As measured, ThO2 (Fm-3m) has a bulk modulus of 195.3 GPa. We ran PET-OMat, Reuss's bound at 300 K, on a structure that the potential relaxed and DFT didn't on cubic thorium oxide and found that its bulk modulus is 175 GPa.
We ran GGA-PBEsol on orthorhombic holmium ferrite and found that its static dielectric constant is 56.8.
We ran PBE0 on RbTiO(AsO4) in Pna21 and found that its static dielectric constant is 15.4.
Experimentally, Zr5Si3 (P63/mcm) has a = 7.886 Å (hexagonal). We ran vdW-DF3-opt2 on D88 Zr$_{5}$Si$_{3}$ and found that its unit-cell parameter a is 7.969 Å and its c is 5.540 Å.
We ran GGA-PBE on inverse spinel magnesium thioindate in Imma, no. 74 and found that its bulk modulus is 65 GPa.
In experiments on GdFeO3 (Pnma), the bulk modulus is 182.9 GPa (orthorhombic perovskite, single crystal, high-pressure single-crystal X-ray diffraction). When orthorhombic gadolinium ferrite is calculated with vdW-DF3-opt2, under hydrostatic pressure, the bulk modulus is 176 GPa.
In experiments on TiS2 (P-3m1), a = 3.405, c = 5.69 Å (octahedral). When 1T-titanium disulphide is calculated with BLYP (remark: it relaxed far from the starting structure), the unit-cell parameter a is 3.499 Å and the c is 11.475 Å.
In experiments on AlN (F-43m), the smallest direct gap is 5.93 eV (film, spectroscopic ellipsometry). When AlN in F-43m is calculated with r²SCAN0, the theoretical minimum vertical gap between the valence and conduction bands is 6.86 eV.
When delafossite copper(I) ferrite in R$\bar{3}$m, no. 166 is calculated with r²SCAN+U (remark: with PBEsol+U's ε∞), the frequency of the highest optical mode at Γ with LO–TO splitting is 687 1/cm.
Measurements on ZrN (Fm-3m) find a volume of 11.99 Å³/atom (diffraction). We ran HSE06 hybrid DFT on rock-salt zirconium(III) nitride and found that its cell volume per atom is 11.9 A^3/atom.
When PtAs2 (Pa-3) is measured, the Debye temperature is 325 K (approximate). When sperrylite (platinum diarsenide) is calculated with r²SCAN+D3, the speed of sound for longitudinal waves is 5.26 km/s, the transverse sound velocity is 3.09 km/s and the θ$_{Debye}$ is 388 K.
Experiment gives LiB3O5 (Pna21) a formation enthalpy of -2335.9 kJ/mol (orthorhombic, 298 K). We ran MS2 on LBO (LBO) and found that its ΔE$_{f}$ is -2.47 eV per atom.
In the lab, CoAs3 (Im-3) shows a volume of 17.20 Å³/atom (diffraction). We ran BLYP on skutterudite cobalt triarsenide in Im$\bar{3}$, no. 204 and found that its cell volume per atom is 18.8 A^3/atom.
Experimentally, NaSmP2S6 (P21/c) has a volume of 21.80 Å³/atom (diffraction). When NaSmP$_{2}$S$_{6}$ in P2$_{1}$/c, no. 14 is calculated with r²SCANh, the cell volume per atom is 22.2 A^3/atom.
We ran HSEsol on pyrochlore Sn$_{2}$Ta$_{2}$O$_{7}$ and found that its ΔE$_{f}$ is -2.27 eV per atom.
We ran AM05 on KInS$_{2}$ in C2/c, no. 15 and found that its unit-cell parameter a is 11.087 Å, its unit cell dimension b is 11.088 Å, its c is 15.126 Å and its beta is 100.60 °.
Experiment gives SnF4 (I4/mmm) a = 4.048, c = 7.93 Å (SnF4 type). When SnF4 in I4/mmm is calculated with OFR2, the unit-cell parameter a is 4.083 Å and the c is 7.832 Å.
Experimentally, CeRu4Sb12 (Im-3) has a = 9.266 Å (X-ray diffraction). When CeRu₄Sb₁₂ in Im3̄ is calculated with r²SCAN0, the unit-cell parameter a is 9.243 Å.
In experiments on Ni2NbSn (Fm-3m), a = 6.179 Å (diffraction). We ran rev-vdW-DF2 on Ni$_{2}$NbSn in Fm$\bar{3}$m, no. 225 and found that its unit-cell parameter a is 6.163 Å.
We ran HSE06 hybrid DFT on BiMn$_{2}$O$_{5}$ in Pbam, no. 55 and found that its C$_{33}$ is 288 GPa, its C$_{44}$ is 81.4 GPa and its C$_{66}$ is 71.5 GPa.
In the lab, Na2MnGe2Se6 (I4/mcm) shows a volume of 26.19 Å³/atom (153 K, diffraction). We ran SCAN on Na$_{2}$MnGe$_{2}$Se$_{6}$ in I4/mcm, no. 140 and found that its cell volume per atom is 26.5 A^3/atom.
Experiment gives HoAu3 (Pmmn) a volume of 19.13 Å³/atom (diffraction). We ran vdW-DF2 on HoAu$_{3}$ in Pmmn, no. 59 and found that its cell volume per atom is 22.5 A^3/atom.
When K2EuSiSe5 (P21/c) is measured, the band gap is 2.0 eV (monoclinic). We ran PBE+D3 on K$_{2}$EuSiSe$_{5}$ in P2$_{1}$/c, no. 14 and found that its theoretical bandgap is 0.29 eV.
When hexagonal perovskite Ba$_{5}$Ta$_{4}$O$_{15}$ is calculated with optB88-vdW, the ΔE$_{f}$ is -3.34 eV per atom.
Measurements on LiYF4 (I41/a) find a band gap of 10.0 eV (scheelite). When lithium yttrium fluoride (LiYF$_{4}$) in I4$_{1}$/a, no. 88 (on the r2SCAN structure) is calculated with QSGW with the vertex, the theoretical bandgap is 14.24 eV.
In the lab, Cu2GeS3 (Cc) shows a band gap of 1.65 eV (powder, 295 K, quantum-efficiency edge). We ran HLE17 on monoclinic copper germanium sulphide in Cc, no. 9 (on the r2SCAN structure) and found that its theoretical minimum vertical gap between the valence and conduction bands is 0.47 eV.
Experimentally, ZnS (F-43m) has a zone-centre TO phonon of 282 cm⁻¹ (zincblende). When zinc-blende ZnS is calculated with PET-MAD, harmonic, on a structure that the potential relaxed and DFT didn't, the Γ-point TO mode frequency is 277 1/cm.
Experimentally, SiAs2 (Pa-3) has a volume of 18.21 Å³/atom (diffraction). When pyrite-type silicon diarsenide is calculated with GGA-PBE, the cell volume per atom is 18.9 A^3/atom.
When FePt (L1_0, P4/mmm) is measured, the Debye temperature is 340 K (correlated Debye model). We ran RPBE on L10 iron platinum in P4/mmm, no. 123 and found that its speed of sound for longitudinal waves is 4.54 km/s, its transverse sound velocity is 2.42 km/s and its θ$_{Debye}$ is 328 K.
As measured, Ba2BiFeS5 (Pnma) has a band gap of 1.28 eV (orthorhombic Pnma, powder, UV-vis-NIR absorption). When Ba$_{2}$BiFeS$_{5}$ in Pnma, no. 62 is calculated with r²SCAN0, the theoretical minimum vertical gap between the valence and conduction bands is 3.41 eV.
Experiment gives RbI (Fm-3m) a band gap of 6.15 eV (NaCl structure). When rock-salt rubidium iodide in Fm$\bar{3}$m, no. 225 is calculated with optB86b-vdW, the theoretical minimum vertical gap between the valence and conduction bands is 3.84 eV.
When CoSi (P213) is measured, a = 4.447 Å (FeSi type (B20), X-ray diffraction). When FeSi-type cobalt monosilicide is calculated with r²SCAN+rVV10, the unit-cell parameter a is 4.375 Å.